We ran GGA-PBE on trigonal Si3Ge2Sn (P3m1) (under uniaxial strain of +2% in the [1-100] direction) and found that its volume is 24.1 Å³/atom.
We ran PBE+D3 on hexagonal NaGaSeTe (P63mc) (keeping the InGaSeTe lattice) and found that its density of states within about 0.2 eV of the Fermi level is 0.967 states/eV per atom.
When monoclinic ordered InSe0.875S0.125 (Cm) is calculated with MACE-MPA-0+D3(BJ) (machine-learned potential), the bulk modulus is 27 GPa.
When tetragonal ZrCrN2 (P4/mmm) is calculated with GGA-PBE, the net magnetic moment is 0.76 μB/atom.
When CsCl-type cobalt monosilicide (Pm-3m) is calculated with LDA, the density of states within about 0.2 eV of the Fermi level is 0.967 states/eV per atom, the mean Fermi velocity is 2.529 10⁵ m/s, the spin polarisation near the Fermi level is -36.27 % and the largest spin moment on one atom is 0.272 μB.
We ran SevenNet-l3i5 (machine-learned potential) on zinc blende scandium(III) nitride and found that its formation energy is -1.65 eV/atom. As measured, ScN (Fm-3m) has a formation enthalpy of -284.5 kJ/mol (single crystal, 298 K).
We ran GGA-PBE on monoclinic ordered In0.125Ga0.875P0.125As0.875 (Cm) (+2% biaxial strain parallel to (001)) and found that its longest distance from P to its first shell of neighbours is 2.485 Å and its strain normal to the (001) plane is -1.185 %.
We ran GGA-PBE on AuAgIn6 (R-3m) and found that its lattice constant a is 4.680 Å, its lattice constant c is 33.05 Å, its density is 7.896 g/cm³ and its mean distance to the nearest neighbour is 2.969 Å.
When monoclinic ordered Hg0.25Zn0.75S0.75Te0.25 (Cm) is calculated with Stillinger-Weber (force field), the shear modulus (Hill average) is 29.08 GPa and the Young's modulus (Hill average) is 78.36 GPa.
When rhombohedral ordered LaGa0.5In0.5O3 (R-3) is calculated with MACE-MPA-0 (machine-learned potential), the lowest optical phonon at the zone centre (negative if imaginary) is 48.40 cm⁻¹.
When trigonal BaCd2Sb2 (P-3m1) is calculated with r²SCAN (remark: doubtful: it includes the strain energy of another functional's geometry), the formation energy is -0.68 eV/atom.
When orthorhombic CrTi2HfN4 (Pmmm) is calculated with MACE-MPA-0 (machine-learned potential), the bulk modulus is 208 GPa.
We ran r2SCAN+rVV10 on romarchite (tin(II) oxide) (initial space group P4/nmm) and found that its volume is 17.2 Å³/atom. When it is measured, the volume is 17.48 Å³/atom (diffraction).
When In2F (P-3m1) is calculated with GGA-PBE, the density is 6.313 g/cm³, the mean distance to the nearest neighbour is 2.704 Å, the lattice constant a is 3.315 Å, the lattice constant c is 6.870 Å and the mean distance from the In site to its 3 nearest neighbours is 2.704 Å.
When tetragonal Cs2CuO2 (I4/mmm) is calculated with PET-OMat-S (machine-learned potential), the volume is 27.0 Å³/atom. When it is measured, the volume is 23.03 Å³/atom (diffraction).
When rhombohedral Mn2FeTe3 (R32) (-2.25% biaxial strain parallel to (0001)) is calculated with LDA, the net magnetic moment is 1.52 μB/atom.
When C15 TaCo2 (Fd-3m) is calculated with GGA-PBE, the lattice constant a is 6.733 Å, the density is 13.01 g/cm³, the mean distance to the nearest neighbour is 2.517 Å, the shortest distance from Co to its first shell of neighbours is 2.380 Å and the longest distance from Co to its first shell of neighbours is 2.380 Å. In the lab, it shows a = 6.752 Å (C15). In the lab, TaCo2 (α, MgZn2 type, P63/mmc) shows a density of 12.73 g/cm³ (X-ray density, X-ray diffraction).
We ran GGA-PBEsol on monoclinic ordered AlP0.6As0.4 (Cm) and found that its density is 2.930 g/cm³, its mean distance to the nearest neighbour is 2.385 Å, its lattice constant a is 13.02 Å, its lattice constant b is 3.930 Å, its lattice constant c is 9.616 Å and its β of the conventional cell is 119.5 °.
When trigonal ordered GaAs0.5Sb0.5 (P3m1) is calculated with revPBE, the volume is 27.6 Å³/atom.
When CuAu-type NaBi is calculated with revPBE, the density of states within about 0.2 eV of the Fermi level is 0.391 states/eV per atom and the mean Fermi velocity is 9.842 10⁵ m/s.
We ran LAK on cubic BaHF (barium fluorohydride) (F-43m) and found that its Poisson's ratio (Hill average) is 0.281, its longitudinal speed of sound in a polycrystal is 4.300 km/s, its transverse speed of sound in a polycrystal is 2.374 km/s and its elastic Debye temperature is 286.1 K.
When cubic Ge3N4 (trigermanium tetranitride) (I-43d) is calculated with GGA-PBE, the energy relative to the P63/m structure is 58.42 meV/atom.
We ran PBE+U on orthorhombic KV4O9 (Pmn21) and found that its largest spin moment on one atom is 1.050 μB.
We ran GGA-PBEsol on CrTiNbN3 (P3m1) and found that its net magnetic moment is 0.37 μB/atom.